How well do first-principles methods describe Li3SmBi2 (P-3m1)?

Lattice constant c. In the lab it is 7.362 Å (single crystal, 200 K, single-crystal X-ray diffraction). Calculations give 7.303 Å with DFT (PBEsol).

Lattice constant a. In the lab it is 4.64 Å (200 K, diffraction). Calculations give 4.681 Å with DFT (PBEsol).

Volume. Experiment gives 22.88 Å³/atom (200 K, diffraction). Calculations give 23.26 Å³/atom with r2SCAN meta-GGA, 23.53 Å³/atom with PET-OMat-S (machine-learned potential), 23.4 Å³/atom with DFT (PBE), 23.65 Å³/atom with SevenNet-0 (machine-learned potential) and 23.1 Å³/atom with DFT (PBEsol).